Computed values

| crystal | space group | system | theory | remark | result | experiment |
|---|---|---|---|---|---|---|
| GaLa2Pd (1 1 0) | P4/mmm | 10.3 Å film | LDA | - | electron work function 2.99 eV | - |
| Ir2Nb4VZr | P-4m2 | - | AM05 | - | near-Fermi-level density of states (DOS, window half-width ≈ 0.4 eV) 0.800 states/eV per atom | - |
| Ba2O6SnTi | Pmm2 | As_O (site 1 of 5), 1 in 24 | r2SCAN+rVV10 | - | total spin magnetic moment of the cell 1 Bohr magnetons; largest local magnetic moment (spin contribution) 0.399 Bohr magnetons | - |
| Mn (manganese) | Pm-3n | (1 1 1) surface, 5.4 Å film | PBEsol | doubtful | calculated energy gap 0.00 eV | bulk Mn (P4132): band gap = 0 eV (a metal, no gap) |
| Pt4SSe7 | P3m1 | Br_Se (site 1 of 7), 1 in 21 | rVV10 | - | near-Fermi-level density of states (DOS, window half-width ≈ 0.4 eV) 0.317 states/eV per atom | - |
| AlC3Ta4 | P6_3/mmc | - | vdW-DF-C09 | - | near-Fermi-level density of states (DOS, window half-width ≈ 0.4 eV) 0.313 states/eV per atom | - |
| CdHK2Sb (1 0 0) | P2_1/m | 21.2 Å film | r²SCAN | - | IP 2.04 eV | - |
| Ga2SrZn (0 0 1) | Cmcm | 10.1 Å film | r2SCAN+D3(BJ) | - | electron work function 4.06 eV | - |
| Ba2HfO6Zr | Fm-3m | Hf_i^{0}, 40-atom cell | LDA | doubtful: the moment doesn't fit the electron count, so bands are partly filled on this k-mesh | total spin magnetic moment of the cell 1.778 Bohr magnetons; largest local magnetic moment (spin contribution) 0.345 Bohr magnetons | - |
| BGaP2 | P3m1 | P_Ga^{0} (site 1 of 2), 32-atom cell | r²SCAN | - | calculated gap between the highest occupied and lowest unoccupied levels 0.000 eV | - |
| BeC2Mg3 | Pn-3m | - | PET-MAD-S 1.6 (machine-learned potential) | - | highest zone-center phonon frequency of the computed cell 593.7 1/cm | - |
| In2Si2O7 (indium disilicate) | C2/m | Zr_In, 1 in 8 | optB88-vdW | doubtful: it includes the strain energy of another functional's geometry | substitution energy E_sub -4.47 eV | - |
| Ba5Bi2O2 | P4/mmm | V_O^{0}, 36-atom cell, from the pure elements | r²SCAN | - | formation energy E_f 5.74 eV | - |
| AgInSe2 (silver indium selenide) | P2_1 | - | HSE12s | - | calculated energy gap 0.72 eV | AgInSe2 (chalcopyrite, I-42d): band gap = 1.24 eV (direct) |
| zircon scandium vanadate | - | Re_Sc, 1 in 6 | r2SCAN+rVV10 | - | total spin magnetic moment of the cell 2 Bohr magnetons | - |
| CdCuGd | P-62m | - | r²SCAN | - | magnetization M 2.55 μ_B/atom | - |